Calculated properties

r2SCAN gives Nb2Sb4O11 [P-1, triclinic] a volume of 14.9 Å³ per atom.

r2SCAN+rVV10 predicts that CuTiF6 [P-1, triclinic] has a volume of 12.0 Å³ per atom.

r2SCAN+rVV10 gives Ca2Ti3O8 [C2/m] a volume of 12.2 Å³ per atom.

r2SCAN predicts that Hf6Fe16Si7 [Fm-3m, cubic] has a volume of 13.3 Å³ per atom.

r2SCAN0 predicts that Bi8CuAl7(BO3)16 [P1] has a volume of 13.2 Å³ per atom.

r2SCAN predicts that Ti4GeN2 [P6_3/mmc, hexagonal] has a volume of 12.6 Å³ per atom.

r2SCAN+rVV10 gives Cd8Zn3PdTe12 [P1, triclinic] a volume of 32.2 Å³ per atom.

r2SCAN predicts that Mg3ZnS4 [P-43m] has a volume of 21.8 Å³ per atom.

r2SCAN+U+rVV10 gives Mn2Ga2S5 [P-3m1, trigonal] a volume of 20.0 Å³ per atom.

r2SCAN+rVV10 predicts that BiAsSe [Pnma, orthorhombic] has a volume of 26.4 Å³ per atom.

r2SCAN predicts that LaNi4Pt [F-43m, cubic] has a volume of 14.5 Å³ per atom.

HSE06 gives TiTe3O8 [Ia-3] (no spin) a volume of 14.3 Å³ per atom. In experiments on TiTe3O8 (Ia-3), the volume is 13.71 Å³/atom (296 K, diffraction).